Computed values

CoNi2RuSi8 (space group P2/m, #10), -3% biaxial strain in the (001) plane | PET-OMat-S (machine-learned potential) | strain-induced change in total energy: 10.98 meV/atom | average in-plane stress (σxx + σyy)/2 (tensile > 0): -4.327 GPa
CdI2-type PtSe2 | DFT-LDA | atomic volume: 19.3 Å3/atom [expt.: volume 20.18 Å³/atom (diffraction)]
Ga4Li4SSe7 (space group P3m1, #156) | r2SCAN+D4 (remark: doubtful: it includes the strain energy of another functional's geometry) | formation energy from the elements: -0.72 eV atom⁻¹
InN2Y (space group R-3m, #166) | WC | atomic volume: 13.3 Å3/atom
LuAlO3 (space group P63/mmc) | HSE06@PBE | computed smallest valence-to-conduction band gap at the same k-point: 5.745 eV
Cu5FeSe6 (space group P3m1, #156), +3% biaxial strain in the (0001) plane | DFT (PBEsol) | density of electronic states g(E) within roughly 0.4 eV on either side of the Fermi level: 0.614 states/eV per atom | electron spin polarization in an energy window around EF: -33.16 % | max. atomic spin moment ms: 2.516 μ_B | average in-plane stress (σxx + σyy)/2 (tensile > 0): 3.010 GPa
SbScTe3 (space group Cc, #9) | DFT (PBE) | atomic volume: 35.3 Å3/atom
GdRu4In2Sn4 (space group I-42m) | PBE+U | atomic volume: 21.8 Å3/atom